Calculated properties

1. trigonal B2CTe [P3m1], freestanding sheet, 5-layer-thick film: vdW-DF2 (remark: doubtful) vacuum work function 2.7 eV
2. orthorhombic hafnium titanium sulfide (HfTiS4) [Cmmm], (010) surface, d_slab = 4.2 Å: DFT (PBEsol) vacuum work function 5.9 eV
3. cubic Au [Fm-3m], (111) surface, d_slab = 9.4 Å: PBE+D4 vacuum work function 5.1 eV; vs lab value: work function = 5.31 eV ((111) face)
4. tetragonal hafnium zirconium carbide (HfZrC2) [P4/mmm], (110) surface, d_slab = 11.6 Å: DFT (PBEsol) vacuum work function 4.2 eV
5. rutile-type WO2, (001) surface, d_slab = 4.0 Å: DFT (PBEsol) vacuum work function 3.2 eV; vs lab value: WO2 (P21/c): work function = 4.95 eV
6. Nb2AsP [Imm2], (010) surface, 5.1 Å film: DFT (PBE) vacuum work function 4.4 eV
7. rhombohedral platinum telluride (PtTe) [R-3m], (11-20) surface, d_slab = 4.0 Å: DFT (PBE) vacuum work function 4.5 eV
8. tetragonal CaNiGeH [P4/nmm], (100) surface, d_slab = 7.9 Å: DFT (PBE) vacuum work function 3.2 eV
9. VTaC2 [R-3m], (10-10) surface, 5.3 Å film: DFT (PBE) vacuum work function 4.3 eV
10. Zr-Pt-Zn compound Zr4PtZn, (100) slab, ~11 Å thick ({001} of the parent tetragonal lattice): DFT-LDA vacuum work function 4.1 eV
11. 1T-TaSe2 [P-3m1], freestanding sheet, 1-layer-thick film: optB88-vdW vacuum work function 4.8 eV; vs lab value: TaSe2 (P63/mmc): work function = 5.5 eV (film, 4 layers, in-situ ultraviolet photoemission)
12. rhombohedral Fe-Pd compound FePd [R-3m], (10-10) surface, d_slab = 3.9 Å: DFT (PBE) vacuum work function 4.5 eV
13. rutile VO2 [P4_2/mnm], (100) surface, d_slab = 9.2 Å: DFT-LDA vacuum work function 6.2 eV; vs lab value: VO2 (P21/c): work function = 4.81 eV
14. TiAu2 [I4/mmm], (110) surface, 12.1 Å film: DFT-LDA vacuum work function 5.0 eV
15. 2H-LaBr2 [P63/mmc], sheet, 3 layers: DFT-LDA vacuum work function 4.3 eV
16. TiNbAlC [P-6m2], (11-20) surface, 7.6 Å film: DFT (r2SCAN) vacuum work function 3.4 eV
17. trigonal lanthanum aluminum germanide (LaAl2Ge2) [P-3m1], (11-20) surface, d_slab = 6.5 Å: DFT (PBE) vacuum work function 3.6 eV
18. platinum selenide (PtSe2), I substitutional on Se (I_Se) in a sheet, 1/24 substitution: DFT (PBE) (remark: doubtful) vacuum work function 4.5 eV
19. trigonal C2Si [P3m1], (11-20) surface, d_slab = 7.3 Å: WC vacuum work function 4.8 eV
20. B2 TiZn, (110) surface, d_slab = 8.8 Å: DFT (PBEsol) vacuum work function 4.7 eV
21. tetragonal zirconium tungsten telluride (ZrWTe8) [P422], (100) surface, d_slab = 19.4 Å: DFT (PBEsol) vacuum work function 4.9 eV
22. B2 IrAl, (110) surface, d_slab = 6.3 Å: DFT (PBE) vacuum work function 5.0 eV
23. trigonal HfSTe [P3m1], freestanding sheet, 4-layer-thick film: PBE+D3(BJ) (remark: doubtful) vacuum work function 4.8 eV
24. Heusler LuCu2In [Fm-3m], (110) surface, d_slab = 4.6 Å: DFT (PBE) vacuum work function 3.7 eV